Calculated properties

We ran PBEsol on Na3LiAl4O8 (space group C2) and found that its mean electronic relative permittivity is 2.659 and its long-wavelength refractive index (mean over directions) is 1.631.

When Ta substituting for W (Ta_W) in 2H-tungsten disulfide (space group P6_3/mmc) (1 in 8) is calculated with r²SCAN+rVV10 (remark: doubtful: it includes the strain energy of another functional's geometry), the substitution energy is -0.80 eV.

When Pd2Ga (space group Pnma) is calculated with PBEsol, the lattice constant a is 5.468 Å, the lattice constant b is 4.048 Å, the lattice constant c is 7.777 Å, the density is 10.90 g/cm³, the mean distance to the nearest neighbour is 2.544 Å and the shortest distance between two atoms is 2.538 Å. When it is measured, a = 5.493, b = 4.064, c = 7.814 Å (diffraction, on the paper's own axes).

When a (10-10)-cut slab of nickel (Ni) (about 9 Å thick, with Cu for the outermost Ni) is calculated with PBE, the magnetic moment is 0.42 μB per atom.

When Pb3ZrTi2O9 (space group Cm) is calculated with LDA, the calculated widest gap near the Fermi level is 2.056 eV and the calculated gap between filled and empty levels is 2.056 eV.

When a sheet of GeHfO3 is calculated with r2SCAN, the mean distance to the nearest neighbour is 2.005 Å, the height between the outermost atoms is 4.099 Å, the lattice constant a is 5.274 Å and the mean distance from Ge to its 3 nearest neighbours is 1.988 Å.

We ran PBE on the (110) surface of LiBO2 (space group I-42d) (7.4 Å film) and found that its electron affinity is 1.04 eV.

We ran HSE06@PBE on Al6AsP2Sb3 (space group Cm) and found that its calculated band gap is 1.08 eV.

When β-sodium disulfide (space group P6_3/mmc) is calculated with PBE, the lattice constant a is 4.507 Å, the lattice constant c is 10.28 Å, the density is 2.022 g/cm³, the mean distance to the nearest neighbour is 2.538 Å and the shortest distance between two atoms is 2.169 Å. Measurements on it find a = 4.494, c = 10.228 Å (X-ray rotation and powder photographs) and a density of 2.05 g/cm³ (β, Li2O2 type).

We ran HSE06 on Ta2NbVO10 (space group Pm) and found that its calculated band gap is 2.29 eV.

When a (110) slab of Ti2AuCu (space group P4mm) (4.5 Å film) is calculated with PBEsol, the surface energy is 1.84 J/m².

We ran PET-MAD-S 1.6 (machine-learned potential) on a nanosheet of NbSnPtSe5S and found that its energy of mixing from NbSnPtS6 and NbSnPtSe6 as such sheets is -4.114 meV/atom.

We ran PBE on Ga2AlAs2Sb (space group I-4m2) and found that its bulk modulus is 58 GPa.

When CdHgZn2Se2S2 (space group Pm) is calculated with LDA (remark: doubtful: the gap is so narrow that the bands may be inverted), the electron effective mass is 0.05 electron masses.

When a nanosheet of BiSbTe3 (space group R3m) (1 layer) is calculated with LDA, the calculated smallest direct gap is 1.004 eV.

When a neutral Se vacancy defect (Vac_Se) in Mg2Cd2S3Se (space group Cmmm) (under -1% of biaxial strain in the (010) plane ({001} on the underlying tetragonal axes), 32-atom cell) is calculated with PBE, the mean outward shift of the defect site's first shell of neighbours is -0.276 Å and the largest shift of a host atom is 1.264 Å.

When a (110) slab of In2TeS (space group Pmn2_1) (7.8 Å film) is calculated with PBE (remark: doubtful: it includes the strain energy of another functional's geometry), the surface energy is 0.09 J/m².

When the (10-10) surface of Nb2CN (space group R-3m) (3.6 Å film) is calculated with r2SCAN, the density of states within about 0.2 eV of the Fermi level is 0.412 states/eV per atom.

When a (11-20) slab of CdSnSb2 (space group R3m) (6.9 Å film) is calculated with PBEsol, the mean distance to the nearest neighbour is 2.790 Å, the distance between the film's outermost nuclei is 5.349 Å and the shortest distance between two atoms is 2.757 Å.

We ran PBEsol on Pt6NiIrSi8 (space group Cm) and found that its density of states within about 0.4 eV of the Fermi level is 0.242 states/eV per atom and its energy of mixing from Pt3NiSi4 and Pt3IrSi4 in the Cm structure is 0.150 meV/atom.

When the (11-20) surface of ferroelectric LiNbO3 (space group R3c) (5.1 Å film) is calculated with PBEsol, the ionization energy is 6.36 eV.

When a (111) slab of molybdenum (Mo) (7.3 Å film) is calculated with PBE, the work function is 4.09 eV. When it is measured, the work function is 4.3 eV (single crystal, (111) face, thermionic emission).

When MgCr2O4 (space group Fd-3m) is calculated with r2SCAN (remark: not the ground state), the electron effective mass is 1.03 electron masses.

We ran r2SCAN on a neutral Hg vacancy defect (Vac_Hg) in LaHg2 (space group P6/mmm) (36-atom cell) and found that its density of states within about 0.4 eV of the Fermi level is 0.688 states/eV per atom.

We ran PBEsol on TiZnRh2 (space group P4/mmm) (remark: doubtful: the cell and its end members may not have kept one structure) and found that its energy of mixing from TiRh3 and TiZn3 in the Pm-3m structure is -243.2 meV/atom.

We ran SevenNet-l3i5 (machine-learned potential) on InAlO3 (space group R3c) and found that its shear modulus (Hill average) is 91.94 GPa, its Young's modulus (Hill average) is 233.1 GPa, its elastic constant C11 is 346.6 GPa, its elastic constant C12 is 144.8 GPa, its elastic constant C13 is 82.44 GPa and its elastic constant C33 is 238.7 GPa.

We ran PET-OMat-S (machine-learned potential) on a (110) slab of TiTaRu2 (space group P4/mmm) (8.7 Å film) and found that its surface energy is 2.23 J/m².

When the (11-20) surface of GaAlO3 (space group R-3) (9.9 Å film) is calculated with PBE, the mean distance to the nearest neighbour is 1.864 Å, the distance between the film's outermost nuclei is 9.434 Å and the shortest distance between two atoms is 1.767 Å.

We ran PET-OMat-S (machine-learned potential) on the (100) surface of GeSi5 (space group Imm2) (5.8 Å film, hydrogen-capped) and found that its surface energy relative to the bulk and H2 molecules is 0.104 J/m².

We ran PBEsol on KNN (KNaNb2O6) (space group R3) (remark: doubtful: it includes the strain energy of another functional's geometry) and found that its formation energy is -2.55 eV per atom.

We ran PBE+D3(BJ) on a nanosheet of CuSnO2 (space group P4mm) (2 layers) and found that its work function is 5.09 eV.

When a neutral Pt antisite on the Se site (Pt_Se) in PtSeTe (space group P3m1) (27-atom cell) is calculated with PBEsol, the density of states within about 0.4 eV of the Fermi level is 0.312 states/eV per atom.